Calculated properties

When NbN (Fm-3m) is measured, the plasma energy is 8.89 eV (film, Drude-Lorentz fit to a published dielectric function). We ran DFT (PBEsol) on WC-type niobium mononitride (P6̄m2) (remark: doubtful) and found that its Drude plasma frequency for light polarized along c is 1.395 eV.
We ran DFT (PBEsol) on TiNb2CN2 (P-6m2) (remark: doubtful) and found that its Drude plasma frequency for light polarized along c is 3.768 eV.
When hexagonal titanium diboride is calculated with DFT (PBEsol) (remark: doubtful), the Drude plasma frequency for light polarized along c is 3.330 eV.